{"formula": "Sc3As2S", "sg": "P-3m1, trigonal", "xc": "PET-MAD-S 1.6 (machine-learned potential)", "formation energy [eV atom⁻¹]": -1.79}
{"formula": "BiAgSr", "sg": "P-6m2, hexagonal", "xc": "r²SCAN", "DOS within ~0.2 eV of EF [states/eV per atom]": 0.159, "mean Fermi speed [10⁵ m/s]": 3.872, "Voigt–Reuss–Hill shear modulus [GPa]": 20.29, "E_VRH [GPa]": 52.23, "elastic stiffness c11 [GPa]": 94.12, "elastic stiffness c12 [GPa]": 44.93}
{"formula": "HfMo3Se2Te6", "sg": "P3m1", "xc": "HSE06", "remark": "doubtful: it includes the strain energy of another functional's geometry", "formation energy [eV atom⁻¹]": -0.53}
{"formula": "Fe2Mn2Sc4Si3Ge", "sg": "Pm, monoclinic", "case": "-1.5% (010) biaxial strain", "xc": "MACE-MPA-0 (machine-learned potential)", "remark": "doubtful: it relaxed to a cell whose proportions differ from the given one's by over 8%", "strain energy [meV atom⁻¹]": 2.446, "average in-plane stress (tensile positive) [GPa]": -1.775}
{"formula": "HgCd5S3TeSe2", "sg": "Cm, monoclinic", "case": "-1.6% (001) biaxial strain", "xc": "r²SCAN", "strain energy [meV atom⁻¹]": 3.209, "average in-plane stress (tensile positive) [GPa]": -1.054}
{"formula": "stannite SnHgCu2S4", "case": "-2% (001) biaxial strain", "measured": "unstrained SnHgCu2S4 (I-42m): band gap 0.83 eV (powder, UV/Vis/NIR diffuse reflectance)", "xc": "HSE06", "calculated minimum direct band gap [eV]": 0.831}
{"formula": "CaCdCu4O6", "sg": "P21/m", "xc": "r²SCAN+rVV10", "volume [Å3/atom]": 11.7}
{"formula": "Pt6Zr2B", "sg": "Fm-3m, cubic", "xc": "r²SCAN", "DOS within ~0.2 eV of EF [states/eV per atom]": 1.066}
{"formula": "Tl6Zr", "sg": "Fm-3m, cubic", "xc": "LDA", "remark": "doubtful", "DOS within ~0.2 eV of EF [states/eV per atom]": 0.459}
{"formula": "CsKTl2Se4", "sg": "I4", "xc": "r²SCAN", "calculated VBM–CBM gap [eV]": 1.39}
{"formula": "NiZr2HfSi4", "sg": "Pm, monoclinic", "case": "-1.5% (010) biaxial strain", "xc": "PBEsol", "volume [Å3/atom]": 15.9}
{"formula": "Ru2LaGeSi", "sg": "I4mm, tetragonal", "case": "+0.75% (001) biaxial strain", "xc": "PET-MAD-S 1.6 (machine-learned potential)", "strain energy [meV atom⁻¹]": 1.085, "average in-plane stress (tensile positive) [GPa]": 1.246}
{"formula": "NiPtHf2Si2", "sg": "R3m, rhombohedral", "xc": "PBEsol", "remark": "doubtful", "static k value": 21.9}
{"formula": "SnCdPb2Te4", "sg": "Imma, orthorhombic", "case": "ordering with Imma symmetry, 62% of pairs unlike", "xc": "PBEsol", "formation energy [eV atom⁻¹]": -0.32}
{"formula": "AlScMgTe4", "sg": "I-4, tetragonal", "xc": "HSE06", "calculated minimum direct band gap [eV]": 2.515, "directional harmonic mean hole mass ⟨1/mh*⟩⁻¹ [m_0]": 0.933}
{"formula": "SbGaO2Se", "sg": "P4mm, tetragonal", "case": "+0.75% (001) biaxial strain", "xc": "HSE06", "relative change in the (001) interplanar spacing [%]": -0.588}
{"formula": "thiourea (CH4N2S) phase VI", "sg": "Pnma, orthorhombic", "case": "pressure: 1.5 GPa", "xc": "r²SCAN+D3(BJ)", "a [Å]": 6.834, "lattice parameter b [Å]": 24.47, "unit cell dimension c [Å]": 5.459, "density [g/cm^3]": 1.661, "average distance from each atom to its closest neighbor [Å]": 1.140, "shortest N nearest-neighbour distance [Å]": 1.011}
{"formula": "Ag7Cu", "sg": "Fm-3m, cubic", "xc": "GFN1-xTB (tight binding)", "volume [Å3/atom]": 18.4}
{"formula": "AlFe2Ti", "sg": "P4/mmm, tetragonal", "xc": "EAM (force field)", "softest optical mode frequency at q = 0 (negative if unstable) [1/cm]": 170.8}
{"formula": "PtCo3Fe", "sg": "P21/m, monoclinic", "case": "-0.75% (001) biaxial strain", "xc": "HISS", "calculated VBM–CBM gap [eV]": 0.00}
{"formula": "MnFeGe", "sg": "Pmmn", "xc": "LDA", "remark": "without LO-TO splitting", "ω_max(Γ) [1/cm]": 321}
{"formula": "A15 RhCr3", "case": "-1% (001) biaxial strain", "xc": "PBEsol", "DOS within ~0.2 eV of EF [states/eV per atom]": 1.560, "strain energy [meV atom⁻¹]": 3.988, "average in-plane stress (tensile positive) [GPa]": -5.459}
{"formula": "CuW6Ta", "sg": "P4/mmm, tetragonal", "xc": "HSE06", "calculated VBM–CBM gap [eV]": 0.00}
{"formula": "Hg2Cd2S3Te", "sg": "Pmmm, orthorhombic", "xc": "r²SCAN", "formation energy [eV atom⁻¹]": -0.31}